{"compound": "CsO", "space_group": "Cmce", "system": "+2.25% uniaxial strain along [010]", "method": "GLLB-SC", "theoretical band gap Eg [eV]": 5.05}
{"compound": "MnCoNi3", "space_group": "Cm", "method": "r2SCAN+rVV10", "net spin moment [Bohr magnetons per atom]": 1.52}
{"compound": "Pt2CuB", "space_group": "P-3m1", "system": "on the lattice of Pt2AgB", "method": "mBEEF", "theoretical band gap Eg [eV]": 0.00}
{"compound": "InGaAlBAs4", "space_group": "I-4", "method": "SOGGA", "remark": "doubtful", "⟨ε∞⟩": 13.28, "n∞ (orientational average)": 3.644}
{"compound": "BP", "space_group": "Fm-3m", "method": "DFT-PBEsol", "volume [Å³/atom]": 9.9, "experiment": "BP (F-43m): volume 11.77 Å³/atom (diffraction)"}
{"compound": "Cd2GeSe4", "space_group": "I-42m", "system": "+2.4% biaxial strain in the (001) plane", "method": "r2SCAN+D3(BJ)-ATM", "⟨ε∞⟩": 6.093, "n∞ (orientational average)": 2.468}
{"compound": "TaB3", "space_group": "C2/m", "method": "DFT-PBEsol", "elastic Debye temperature θD [K]": 712.1}
{"compound": "LaAuZnGa2", "space_group": "I-4m2", "system": "on the lattice of LaCuZnGa2", "method": "DFT (r2SCAN)", "mean nearest-neighbour distance [Å]": 2.637, "Au-site bond length averaged over the 4 nearest neighbours [Å]": 2.542}
{"compound": "ZrNb3C2P2", "space_group": "P3m1", "method": "hybrid DFT (HSE06)", "D(E) averaged from about 0.2 eV below to about 0.2 eV above EF [states/eV per atom]": 0.212}
{"compound": "Ti2W", "space_group": "I4/mmm", "system": "+3% biaxial strain in the (001) plane, other dimensions held", "method": "HISS", "D(E) averaged from about 0.2 eV below to about 0.2 eV above EF [states/eV per atom]": 0.970, "mean Fermi velocity ⟨vF⟩ [10⁵ m/s]": 3.008, "E_strain [meV atom⁻¹]": 36.20, "average in-plane stress (tensile positive) [GPa]": 10.95}
{"compound": "AuCoP", "space_group": "F-43m", "method": "DFT (r2SCAN)", "D(E) averaged from about 0.2 eV below to about 0.2 eV above EF [states/eV per atom]": 0.395, "mean Fermi velocity ⟨vF⟩ [10⁵ m/s]": 6.734, "spin polarization near EF [%]": 7.04, "maximum local spin moment [Bohr magnetons]": 1.581}
{"compound": "ordered In0.5Ga0.5S", "space_group": "C2/c", "method": "DFT-PBEsol", "electron effective mass m* [mₑ]": 0.30}
{"compound": "Be4SeTe3", "space_group": "P-4m2", "method": "hybrid DFT (HSE06)", "remark": "without LO-TO splitting", "top zone-centre optical mode [1/cm]": 564}
{"compound": "hexagonal niobium disilicide", "method": "HISS", "D(E) averaged from about 0.2 eV below to about 0.2 eV above EF [states/eV per atom]": 0.276}
{"compound": "B6P5N", "space_group": "P-62m", "method": "r2SCAN50", "theoretical band gap Eg [eV]": 2.61}
{"compound": "ordered CaI0.5Cl1.5", "space_group": "Cm", "method": "DFT (LDA)", "theoretical minimum direct energy gap [eV]": 3.896}